Computed values

- hafnium zirconium tantalum silicide (HfZr₂TaSi₄) (space group Pmmm, No. 47): PBEsol E_f -0.5 eV atom⁻¹
- MgZnO2 (space group P3m1), -2% uniaxial strain along [0001]: SevenNet-l3i5 (machine-learned potential) energy difference ΔE with respect to the unstrained lattice 1.614 meV/atom, longitudinal stress in uniaxial tension (+) or compression (−) -1.997 GPa
- rubidium potassium manganese fluoride (Rb₂KMn₃F₉) (space group P6₃/mmc, No. 194): PBE+U calculated k-mesh bandgap (can be wider than the actual bandgap, values under 0.1 eV given as 0) 3.94 eV
- cesium magnesium cobalt fluoride (Cs₄Mg₃CoF₁₂) (space group R3̄m, No. 166): PBE+U magnetic moment per atom 0.1 μB per atom
- intermetallic LiCu₂ (space group P6/mmm, No. 191): PBEsol (remark: without LO-TO splitting) highest Γ-point phonon frequency 361 1/cm
- cobalt nickel silicide (Co₄NiSi₁₀) (space group C2/m, No. 12), uniaxial [001] strain of +0.8%: PET-OMat-S (machine-learned potential) volume per atom 13 Å³/atom
- hcp Al (space group P6₃/mmc, No. 194): PW91 (remark: doubtful: it includes the strain energy of another functional's geometry) energy relative to the face-centred cubic (fcc) structure 34.11 meV/atom
- HfTi₃Se₅O₃ (space group Pmm2, No. 25), pressure: 3 GPa: PBEsol a-axis length 3.242 Å, cell length b 8.719 Å, cell parameter along the c axis 7.670 Å, mass per unit volume 5.860 g/cm3, nearest-neighbor distance averaged over all atoms 2.135 Å, distance from hafnium to the closest atom in its first coordination shell 2.009 Å
- intermetallic Li₆EuAl₆ (space group C2/m, No. 12): PBE+U maximum atom-resolved spin moment 6.740 μB
- YRe₂SiC (space group Cmcm, No. 63), under +2.4% shear between [010] and [001]: PBEsol density of states N(E) averaged over approximately EF ± 0.2 eV 0.420 states/eV per atom, energy difference ΔE with respect to the unstrained lattice 2.388 meV/atom, shearing stress (τ) 2.034 GPa
- zinc titanium oxide (ZnTiO₃) (space group C2/m, No. 12): MACE-MPA-0 (machine-learned potential) polycrystalline shear modulus in the Voigt-Reuss-Hill approximation 40.97 GPa, Young's modulus E in the Hill approximation 109.4 GPa, Poisson's ratio (Voigt–Reuss–Hill average) 0.335, aggregate compressional wave velocity VP 6.090 km s⁻¹, transverse sound velocity vt of the polycrystalline aggregate 3.034 km s⁻¹, elastic Debye temperature θD 442.3 K
- barium silicide (BaSi₂) (space group P3̄m1, No. 164), at the lattice parameters of CaSi₂: PBEsol (remark: doubtful) mean carrier speed at the Fermi energy 5.804 10⁵ m/s
- GaTe (space group R3m): PBE+D3(BJ) mass per unit volume 5.495 g/cm3, nearest-neighbor distance averaged over all atoms 2.561 Å, a-axis length 4.083 Å, cell parameter along the c axis 24.78 Å, average distance from the Te site to its 3 nearest neighbors 2.681 Å [expt.: GaTe (monoclinic, C2/m): density 5.44 g/cm³]
- Cs2MoNaF6 (space group Fm-3m), -1.2% biaxial strain in the (111) plane: PET-OMat-S (machine-learned potential) (remark: without LO-TO splitting) highest Γ-point phonon frequency 477 1/cm
- molybdenum rhenium sulfide (MoReS₄) (space group Cm, No. 8), biaxially strained by +1% in the (100) plane: PBE+D3(BJ) distance from Mo to its farthest first-shell neighbor 2.451 Å, out-of-plane strain ε⊥ for the (100) orientation -0.771 %
- cadmium tin zinc oxide (Cd₂SnZnO₄) (space group Amm2, No. 38), pressure: 6 GPa: MACE-MPA-0+D3(BJ) (machine-learned potential) volume per atom 13 Å³/atom
- scandium gallium nitride (Sc₂GaN₃) (space group Immm, No. 71): PBE volume per atom 11 Å³/atom
- copper cadmium tin oxide (Cu₂CdSnO₄) (space group C2/m, No. 12), biaxially strained by -1% in the (001) plane: PBE (remark: doubtful: the gap is so narrow that the bands may be crossed or inverted) calculated Eg^dir 0.343 eV
- calcium manganese oxide (Ca₃Mn₂O₇) (space group Cmcm, No. 63): LDA maximum atom-resolved spin moment 2.783 μB
- silver chromium zirconium sulfide (AgCrZrS₄) (space group P2/m, No. 10): PBEsol (remark: doubtful: it includes the strain energy of another functional's geometry) E_f -0.9 eV atom⁻¹
- titanium tungsten molybdenum carbide (TiWMoC₂) (space group R3m, No. 160): PBE a-axis length 3.027 Å, cell parameter along the c axis 22.21 Å, mass per unit volume 9.942 g/cm3, nearest-neighbor distance averaged over all atoms 2.122 Å
- CuAu-I AlGaAs₂: vdW-DF-cx volume per atom 23 Å³/atom
- VO₂(B) (space group C2/m, No. 12): AM05 density of states N(E) averaged over approximately EF ± 0.4 eV 0.434 states/eV per atom, spin polarization around the Fermi energy 85.58 %, maximum atom-resolved spin moment 0.779 μB
- silver tantalum oxide (AgTaO₃) (space group R3̄c, No. 167): r2SCAN volume per atom 12 Å³/atom [expt.: AgTaO3 (R3c): volume 12.10 Å³/atom (diffraction)]